Simulation summary

Task: estimate the r2SCAN+rVV10 result for Ga3SiCN3 (Pmn21).
Answer: formation enthalpy -0.61 eV per atom

Q: What does r2SCAN give for GaNi2Pu (#51)?
A: The cell volume per atom is 16.2 Å³/atom.

Task: estimate the r2SCAN result for Al20V2U (#227) (remark: the magnetic order is undecided).
Answer: magnetic moment per atom 0.00 μB per atom

Task: estimate the r2SCAN result for CuSmSb2 (#129).
Answer: elongation of the equilibrium crystal shape 1, flatness of the Wulff construction 1.034, percentage area of the main crystallographic form in the equilibrium habit 27 %, ⟨γ⟩_Wulff 0.78 J/m^2, formation energy of a 5 nm nanoparticle -0.616 eV per atom and sphericity of the Wulff shape 0.96

Task: estimate the r2SCAN result for the (210) face of CoFeB2 (#11) (slab: large).
Answer: DFT-r2SCAN adsorption energy of atomic fluorine -0.823 eV

Task: estimate the r2SCAN result for Ga2Ca3Ge4O14 (#5).
Answer: cell volume per atom 12.2 Å³/atom

Task: estimate the HSE06 result for AlGeP (P3m1).
Answer: theoretical smallest valence-to-conduction band separation at the same k-point 1.78 eV and theoretical band-gap energy (incl. SOC) 1.17 eV

Task: estimate the HSE06 result for Al2SrTe4 (#125).
Answer: theoretical smallest valence-to-conduction band separation at the same k-point 2.20 eV and theoretical band-gap energy (incl. SOC) 1.97 eV

Q: What does r2SCAN give for Ga4Co5Mn (#166) (remark: the magnetic order is undecided)?
A: The magnetic moment per atom is 0.00 μB per atom.

Q: What does GW (G₀W₀@r2SCAN) give for Al2BiP (I-42d) (start: r²SCAN)?
A: The theoretical band gap is 1.67 eV.

Q: What does r2SCAN+rVV10 give for Ga2CdSe2S2 (#5)?
A: The G is 23 GPa and the modulus of elasticity in tension is 58 GPa.

Q: What does r2SCAN+rVV10 give for the (10-12) face of Ga3Ti2Zr3 (#193)?
A: The surface energy γ is 2.13 J/m^2.

Q: What does HSEsol give for Zn7TaGe8As12P4 (#1)?
A: The theoretical band gap is 0.00 eV.

Q: What does HSE06 give for BaSr3Ti4O12 (P4/mmm)?
A: The theoretical band-gap energy (incl. SOC) is 3.28 eV.
In the lab, Ba0.25Sr0.75TiO3 (alloy, Pm-3m) shows a band gap of 3.4 eV (film, UV-vis spectrophotometry).

Q: What does LDA against the same mixture relaxed again give for Cr3Ta3N (#227) (compare: mixture)?
A: The ΔE_LDA vs. competing-phase mixture is -55 meV atom⁻¹.

Task: estimate the r2SCAN result for Sc3Ni2In4H (P-6).
Answer: formation enthalpy -0.55 eV per atom